Computed values

crystal & space group & case & measured & method & volume [Å³/atom] \\
\hline
Zr2AsN2 & I4/mmm & under 2 GPa pressure & - & CHGNet 0.3.0 (machine-learned potential) & 15.3 \\
YScSi2O7 & C2 & +0.75% biaxial strain in the (001) plane & - & DFT (PBE) & 12.6 \\
SnSi2Ge3 & I-4m2 & +1% biaxial strain parallel to (001) & - & PET-OMat-S (machine-learned potential) & 24.6 \\
ordered In0.6Ga0.4P & R3m & -3% biaxial strain parallel to (0001) & - & SevenNet-0 (machine-learned potential) & 23.3 \\
LiAlH4 & I41/a & uniaxial strain ∥ [001]: -1% & unstrained LiAlH4 (P21/c): volume = 11.47 Å³/atom (diffraction) & LAK & 9.3 \\
Pb3ZrTi2O9 & Pmm2 & +1.6% biaxial strain in the (001) plane & - & DFT (PBE) & 14.2 \\
As3Ga3N4Sb2 & P3m1 & at 2 GPa & - & r2SCAN+rVV10 & 16.5 \\
Sc2GeHfO7 & Cm & - & - & revTPSS & 13.8 \\
ordered In2Si0.5Ge1.5O7 & R-3m & uniaxial strain ∥ [1-100]: -3% & - & PET-OMat-S (machine-learned potential) & 10.6 \\
hexagonal Laves phase ZrAl2 & - & under 4.5 GPa pressure & - & SevenNet-l3i5 (machine-learned potential) & 17.1 \\
Rh & Fm-3m & - & volume = 13.75 Å³/atom (diffraction) & DFT-LDA & 13.2 \\
perovskite BaSnO3 & - & uniaxial strain ∥ [111]: -1% & unstrained BaSnO3 (Pm-3m): volume = 13.87 Å³/atom (diffraction) & rigid-ion Morse (force field) & 14.0 \\
BaAl2TiO6 & P4/mmm & - & - & r2SCAN meta-GGA & 10.3 \\
ordered Sc0.875In0.125N & C2/m & - & - & DFT (PBE) & 11.7 \\
GeSe & P63mc & - & GeSe (Pnma): volume = 22.57 Å³/atom (diffraction) & DFT-LDA & 26.5 \\
Tl2BiSbTe4 & C2/m & - & - & DFT (PBE) & 35.2 \\